Calculated properties

We ran r2SCAN on tetragonal PbTiO₃ (at 8 GPa) and found that its calculated band gap is 1.91 eV. We ran PBEsol on LuRu₃B₂ (P6/mmm) (-1.5% biaxial strain in the (0001) plane) and found that its calculated band gap is 0.00 eV. When unstrained LuRu3B2 (P6/mmm) is measured, the band gap is 0 eV (a metal, no gap). We ran GW (G0W0@PBEsol) on ordered Ge₀.₇₅Si₀.₂₅O₂ (R3̄) and found that its calculated band gap is 3.38 eV. When Rb₃K₃Au₂O₂ (P4̄m2) (+2.4% uniaxial strain along [110]) is calculated with PBE, the calculated band gap is 0.25 eV. When cubic perovskite RbPbBr₃ is calculated with PBEsol, the calculated band gap is 1.37 eV. We ran HSE06@PBE on ordered Hg₀.₃₇₅Zn₀.₆₂₅S (P3m1) (+2% biaxial strain in the (0001) plane) and found that its calculated band gap is 1.45 eV. We ran PBEsol on tetragonal Zn₃P₂ (+2% biaxial strain in the (100) plane) (remark: doubtful: the gap is so narrow that the bands may be crossed or inverted) and found that its calculated band gap is 0.10 eV. Measurements on unstrained Zn3P2 (P42/nmc) find a band gap of 1.5 eV. When cubic Rb₂SnBr₆ (+3% biaxial strain in the (110) plane, other dimensions held) is calculated with WC, the calculated band gap is 1.21 eV. When ordered Ta₀.₅Nb₀.₅N (P6̄m2) (+2% biaxial strain in the (0001) plane, other dimensions held) is calculated with LAK, the calculated band gap is 0.00 eV. When TaVO₅ (Pm) (at 1.5 GPa) is calculated with HSE06, the calculated band gap is 2.19 eV. We ran HSEsol on a sheet of CuF2 (+2.4% biaxial strain in its plane) and found that its calculated band gap is 4.58 eV. When Mg₂Cd₄S₃Se₃ (P3m1) (on the lattice of Mg2Zn4S3Se3) is calculated with HSE06, the calculated band gap is 2.35 eV. When PbZnTe2 (P-4m2) (on the lattice of CdZnTe2) is calculated with PBEsol+SOC, the calculated band gap is 0.00 eV. When CdGeI₄ (Pm) (-2.25% uniaxial strain along [010]) is calculated with HSE06@PBE, the calculated band gap is 2.37 eV. We ran LDA on CdSnO₂ (P4mm) and found that its calculated band gap is 0.33 eV. We ran GW (G0W0@PBE) on In3P2As (P3m1) and found that its calculated band gap is 0.66 eV. We ran PBEsol on PdCu₄Al₄Sn (Cm) (+1% biaxial strain in the (001) plane) and found that its calculated band gap is 0.00 eV. We ran PBE on ZnCuRh₄O₈ (F4̄3m) (-3.6% biaxial strain in the (111) plane, other dimensions held) and found that its calculated band gap is 0.00 eV. We ran r2SCAN+D3(BJ) on W₂SSeTe₂ (P3m1) and found that its calculated band gap is 0.59 eV. When Pb₂ZrHfO₆ (Pmm2) (+1.6% uniaxial strain along [001]) is calculated with HSE06@PBE, the calculated band gap is 3.24 eV. When HfNbN₂ (Imma) (at 5 GPa) is calculated with PBE, the calculated band gap is 0.00 eV. We ran PBE on an ultrathin sheet of MoSe₂ and found that its calculated band gap is 0.00 eV. We ran B3LYP on HfPtS₂Se₂ (P2/m) and found that its calculated band gap is 1.47 eV. When In₆SbAs₅ (P3m1) (-3% uniaxial strain along [0001]) is calculated with PBE, the calculated band gap is 0.00 eV.